Simulation summary

When tetragonal bismuth tetroxide (BiO2) [P42/mnm] (+2.4% axial strain in the [001] direction) is calculated with DFT (LDA), the calculated energy gap is 0.00 eV. In experiments on unstrained BiO2 (C2/c), the optical gap is 2.0 eV (at an unstated temperature). We ran HSEsol on cubic strontium titanium oxide and found that its calculated energy gap is 3.31 eV. Experimentally, it has a band gap of 3.2 eV (bulk). When orthorhombic CoCuSn8 [C222] (in the CoAuSn8 lattice) is calculated with vdW-DF-cx, the calculated energy gap is 0.00 eV. We ran GW (G0W0 from PBE) on beta-caesium chloride and found that its calculated energy gap is 7.65 eV. In experiments on CsCl (CsCl type, Pm-3m), the band gap is 8.3 eV (mostly low-temperature values). When h-BN-type magnesia is calculated with DFT-PBE, the calculated energy gap is 3.28 eV. In the lab, MgO (Fm-3m) shows a band gap of 7.8 eV. We ran PBE0@PBE on HgF2 [Fm-3m] (at 5 GPa) and found that its calculated energy gap is 3.73 eV. When Zn2SeS [P3m1] (-2% uniaxial strain along [11-20]) is calculated with DFT-HSE06, the calculated energy gap is 2.62 eV. We ran DFT (LDA) on monoclinic ScVAs2Br2 [Pm] (+1.5% axial strain in the [010] direction) and found that its calculated energy gap is 0.57 eV.